## tetragonal RuCoSi2 in P4/mmm, Ge substitutional on Si, 1 out of 16
DFT-PBEsol results
unit cell dimension a: 2.887 Å
c: 5.529 Å
average distance from the impurity site to the 14 nearest atoms: 2.675 Å
volume change per atom: 0.833 %

## Ga2AsI in Cm, sheet, 1 layer
r2SCAN+D3(BJ) results
remark: doubtful
EA: 4.3 eV

## (11-20) trigonal CdSiNSb surface in P3m1, 5.9 Å thick film
DFT-r2SCAN results
mean distance to the closest neighbouring atom: 2.020 Å
vertical distance between the film's topmost and bottommost nuclei: 4.660 Å
shortest nearest-neighbor distance: 1.627 Å

## Sb4Se3Te3 in P-1, (110) surface, 14.0 Å film
DFT-PBE results
valence band maximum below the vacuum level: 4.8 eV

## rhombohedral ordered InSe0.5S0.5 in R3m
rVV10 results
G_Hill: 15.01 GPa
E_VRH: 38.58 GPa
c11: 65.92 GPa
c12: 22.39 GPa
c13: 16.41 GPa
c33: 38.50 GPa

## trigonal ordered Ga0.5Al0.5N in P3m1, O substitutional on N (site 3 of 6), 1 out of 24
DFT-PBEsol results
unit cell dimension a: 3.155 Å
c: 15.33 Å
average distance from the impurity site to the 4 nearest atoms: 1.969 Å
volume change per atom: 0.822 %

## 3R-MoSeS in R3m
HSE06@PBE results
calculated energy band gap: 1.1 eV
measured: MoSeS (P3m1): optical gap = 1.78 eV (film, 1 layer, 0 K, photoluminescence of the neutral exciton)

## trigonal WSTe in P-3m1, I substitutional on Te, ε_biaxial = -2.25%, strain plane (0001) in the ordered-cell basis, doping level 1/8
DFT (LDA) results
remark: doubtful: it includes the strain energy of another functional's geometry
substitution energy E_sub: 0.8 eV

## (010) orthorhombic Ta2O5 surface in Cmmm, 19.5 Å thick film
DFT-PBEsol results
EA: 4.7 eV
measured: Ta2O5 (phase not stated): electron affinity = 3.3 eV

## orthorhombic Ta3Nb2Si3C2 in Imm2
DFT-r2SCAN results
remark: doubtful: it includes the strain energy of another functional's geometry
energy relative to the composition-weighted average of Ta3Nb2C5 and Ta3Nb2Si5 in their Immm forms: 186.0 meV atom⁻¹

## SrCaZn4P4 in C2/m, (010) surface, 4.0 Å film
HSE06@PBE results
calculated energy band gap: 2.3 eV

## (0001) phenacite-type Ge3N4 surface, 4.6 Å thick film
HSE06@PBE results
valence band maximum below the vacuum level: 6.9 eV

## (11-20) trigonal Sn2GePb surface in P3m1, 4.6 Å thick film
DFT (LDA) results
remark: doubtful: it includes the strain energy of another functional's geometry
specific surface energy: 0.5 J/m^2

## AuCuSn2 in P-3m1, (11-20) surface, 8.5 Å film
DFT-PBEsol results
calculated energy band gap: 0.0 eV

## (10-10) hexagonal CdS surface, 18.1 Å thick film
DFT-PBE results
valence band maximum below the vacuum level: 6.0 eV
measured: CdS (P63mc): ionisation energy = 7.26 eV (photoemission)

## (11-20) WC-type VN surface, 6.8 Å thick film
DFT-PBEsol results
mean density of states in a window of roughly ±0.2 eV centred on E_F: 0.668 states/eV per atom